{"formula": "Pd6Ag3Te", "sg": "P21/m", "xc": "DFT-PBEsol", "formation energy [eV/atom]": -0.1}
{"formula": "chalcopyrite CuBSe₂", "case": "(110) surface", "xc": "DFT-PBEsol", "surface energy [J/m2]": 0.3}
{"formula": "wurtzite aluminium antimonide", "sg": "P6₃mc, #186", "xc": "HSE06+D3", "formation energy [eV/atom]": -0.2, "observed": "AlSb (F-43m): formation enthalpy = -50.4 kJ/mol (298 K, tabulated standard enthalpy)"}
{"formula": "orthorhombic Ca₄PtGa₃", "sg": "Amm2, #38", "xc": "DFT (r2SCAN)", "formation energy [eV/atom]": -0.6}
{"formula": "orthorhombic Ge₂ON₂", "sg": "Cmc2₁, #36", "xc": "r2SCAN+rVV10", "volume [Å³/atom]": 14, "observed": "volume = 13.68 Å³/atom (diffraction)"}
{"formula": "Sc4TlAl", "sg": "P-6m2", "case": "(11-24) surface", "xc": "DFT-PBEsol", "work function [eV]": 3.7}
{"formula": "trigonal Fe₂Co₃Al", "sg": "P3̄m1, #164", "case": "(101̄2) surface", "xc": "DFT (r2SCAN)", "work function [eV]": 4.8}
{"formula": "orthorhombic La₂IrGa", "sg": "Amm2, #38", "case": "(010) surface", "xc": "DFT (r2SCAN)", "surface energy [J/m2]": 0.9}